DFT results

Crystal, Symmetry, Case, Theory, Remark, Cell volume per atom [Å^3/atom], lab value
orthorhombic Ba2FeVO6, Pmm2, -, GGA-PBEsol, -, 12.2, -
ferroelectric LiTaO3, -, +1% uniaxial strain parallel to [11-20], GGA-PBEsol, -, 10.6, unstrained LiTaO3 (R3c): volume = 10.56 Å³/atom (diffraction)
monoclinic ZrPdGe2Si2, C2, -, GGA-PBEsol, -, 16.1, -
B2 IrAl, Pm-3m, -, GGA-PBEsol, -, 13.4, -
CaCeCuO4, Aem2, +0.5% biaxial strain in the (001) plane, MACE-MPA-0 (machine-learned potential), -, 13.1, -
CrWN2, P-3m1, +2% uniaxial strain along [0001], SevenNet-l3i5 (machine-learned potential), -, 9.3, -
Fe4IrPb7, Cm, -, GGA-PBE, -, 22.9, -
monoclinic Rb2SrBaBr6, P2_1/c, -, SevenNet-0 (machine-learned potential), -, 42.3, -
orthorhombic CsLuTi2O6, Amm2, -, PBEsol+U, -, 12.5, -
hexagonal Nb3Al3C5, P6_3/mmc, -, PET-OMat-S (machine-learned potential), -, 11.4, -
trigonal SiC, P3m1, -, GFN1-xTB (tight binding), doubtful: it relaxed to a cell whose proportions differ from the given one's by over 8%, 11.8, "SiC (24-layer polytype, R3m): volume = 10.37 Å³/atom (diffraction)"
BiSbAs2O10, P-1, +2% biaxial strain in the (100) plane, MACE-MPA-0 (machine-learned potential), -, 15.2, -
rhombohedral PbSi3C4, R3m, -, GGA-PBEsol, -, 12.3, -
rhombohedral GeSb2S2Te2, R3m, -, DFT-LDA, -, 24.7, -
monoclinic Ge3Si8C, Cm, -, GFN1-xTB (tight binding), -, 21.4, -
trigonal InGa3TeSe3, P3m1, -, PET-OMAD-S+D3(BJ) (machine-learned potential), -, 25.3, -
trigonal Bi5GaSe4Te5, P3m1, -, PBE+D3(BJ), -, 29.8, -
orthorhombic Y4Al4Ge3Si, Amm2, -, PET-MAD-S 1.6 (machine-learned potential), -, 20.1, -
tetragonal Fe2Co5, I4/mmm, "biaxial ε∥ = -1.5%, (001) plane", DFT-LDA, doubtful, 9.6, -
rhombohedral GeSi7, R3m, -, PET-OMat-S (machine-learned potential), -, 20.8, -
alpha-cristobalite SiO2, P4_12_12, "biaxial ε∥ = +0.75%, (001) plane", non-SCC DFTB (tight binding), -, 13.8, "unstrained SiO2 (P41212): volume = 14.11 Å³/atom (10 K, diffraction)"
tetragonal Ba2FeTaO6, P4/mmm, at 3 GPa, MACE-MPA-0 (machine-learned potential), -, 13.7, -
RbPCrO4, Pna21, -, PBE+U, -, 16.3, -
tetragonal RbNaO, P4/nmm, -, MACE-MPA-0 (machine-learned potential), -, 23.0, -
TaMoS4, P-6m2, at 3 GPa, PBE+D3(BJ), -, 17.2, -
orthorhombic In2GaSb3, Imm2, -0.8% uniaxial strain parallel to [010], PET-MAD-S 1.6 (machine-learned potential), -, 32.7, -
cubic TaW3, Pm-3n, -, MACE-MPA-0 (machine-learned potential), -, 16.7, -
hexagonal Ca2PH, P-6m2, at 6 GPa, r²SCAN, -, 23.8, -
monoclinic Ga2AlN3, Cm, "biaxial ε∥ = -0.75%, (001) plane", GGA-PBEsol, -, 11.0, -
tetragonal TiNbN2, P4/mmm, -0.8% uniaxial strain parallel to [001], MACE-MPA-0 (machine-learned potential), -, 10.2, -
tetragonal Rb2PbCdI6, P4/mmm, -, AM05, -, 47.0, -
monoclinic Pt3PdGeSi3, Pm, "biaxial ε∥ = -0.8%, (001) plane", PET-MAD-S 1.6 (machine-learned potential), -, 15.2, -